First-principles data

Experimentally, PrO2 (Fm-3m) has a volume of 13.08 Å³/atom (diffraction). PET-OMat-S (machine-learned potential) predicts that fluorite PrO2 [Fm-3m] has a volume of 15.6 Å³/atom.
PBEsol predicts that VMgAsO6 [Cm] (+1.5% uniaxial strain along [001], other dimensions held) (remark: doubtful) has a hole mass (harmonic mean over directions) of 4.962 m_e.
As measured, Ag (Fm-3m) has a volume of 16.87 Å³/atom (diffraction). PET-OMat-S (machine-learned potential) predicts that Ag [Fm-3m] has a volume of 17.9 Å³/atom.
WC gives Zr2Al2O7 [C2/m] (at 4 GPa) a calculated band gap of 3.44 eV.
PBE+D3(BJ) predicts that VTi2Se3Te3 [P3m1] has a calculated band gap of 0.00 eV.
HSE06@PBE predicts that ordered PbSn0.5Ge0.5F4 [P4mm] has a calculated smallest direct gap of 4.373 eV.
PBE+D3(BJ) predicts that ordered In0.5Al0.5Se [Cm] (+2% uniaxial strain along [100]) has a hole mass (harmonic mean over directions) of 0.307 m_e, an energy relative to the unstrained cell of 1.815 meV/atom and a uniaxial stress, positive in tension of 1.273 GPa.
PBE predicts that MoMnGe2 [P21] (-1% biaxial strain in the (001) plane) has a lattice constant a of 4.884 Å, a lattice constant b of 4.833 Å, a lattice constant c of 4.980 Å, a density of 8.367 g/cm³, a mean distance to the nearest neighbour of 2.485 Å and a shortest distance from Ge to its first shell of neighbours of 2.471 Å.
PET-OMat-S (machine-learned potential) gives WScC2 [P63/mmc] (remark: without LO-TO splitting) a highest zone-center phonon of 692 cm-1.
PET-MAD-S 1.6 (machine-learned potential) gives SnMgCSe [R3m] a formation energy of 0.31 eV/atom.
LDA predicts that Al2GaAsSb2 [P3m1] (-2.25% biaxial strain in the (0001) plane) has an energy relative to the unstrained cell of 11.70 meV/atom and a mean in-plane stress, positive in tension of -3.311 GPa.
GLLB-SC gives ordered Ba0.5Ca0.5Hf0.5Ti0.5O3 [I-4] (at 10 GPa) a hole mass (harmonic mean over directions) of 1.720 m_e.
PBEsol gives BiPb2 [P6/mmm] an elastic constant C11 of 66.90 GPa, an elastic constant C12 of 62.19 GPa, an elastic constant C13 of 29.36 GPa, an elastic constant C33 of 81.76 GPa and an elastic constant C44 of -11.45 GPa.
LDA predicts that CdZn3O4 [P-43m] (remark: without LO-TO splitting) has a highest zone-center phonon of 540 cm-1.
Experiment gives unstrained WSe2 (2H, P63/mmc) a smallest direct gap of 1.78 eV (single crystal, 117 K, A exciton series limit, n = 2 to 5, thickness above 200 nm, exciton absorption series). PBE+D3(BJ) gives 2H-WSe2 [P63/mmc] (-3% biaxial strain in the (0001) plane, other dimensions held) a calculated smallest direct gap of 1.586 eV.
HSE06 predicts that a 2D form of PbCl2 has a calculated smallest direct gap of 4.734 eV.
SevenNet-0 (machine-learned potential) gives Zr3WSi2Ge2 [Pm] a volume of 17.4 Å³/atom.
As measured, Al (Fm-3m) has a volume of 16.60 Å³/atom (diffraction). PBEsol+D3(BJ) predicts that fcc Al has a volume of 15.5 Å³/atom.
Vashishta (force field) predicts that 2H-SiC (at 12 GPa, started as wurtzite) has an enthalpy relative to the P63mc (form 1) structure of -3.38 meV/atom.
PBE predicts that TaMoN2 [P-6m2] has a lattice constant a of 2.915 Å, a lattice constant c of 11.38 Å, a density of 12.09 g/cm³, a mean distance to the nearest neighbour of 2.197 Å, a shortest distance from Ta to its first shell of neighbours of 2.209 Å and a longest distance from Ta to its first shell of neighbours of 2.234 Å.
PBE+U predicts that MnMgLi2F7 [Ima2] has a largest spin moment on one atom of 3.810 μB.
PBEsol predicts that CrNiSb [P-62m] (-0.5% biaxial strain in the (0001) plane) has a strain normal to the (0001) plane of 0.610 %.
LDA predicts that CuGaRbAs2 [P-4m2] (at 8 GPa) (remark: doubtful) has a density of states within about 0.2 eV of the Fermi level of 0.194 states/eV per atom.
PBEsol predicts that SnHfSr2O6 [I4/m] (remark: doubtful: it includes the strain energy of another functional's geometry) has a formation energy of -2.87 eV/atom.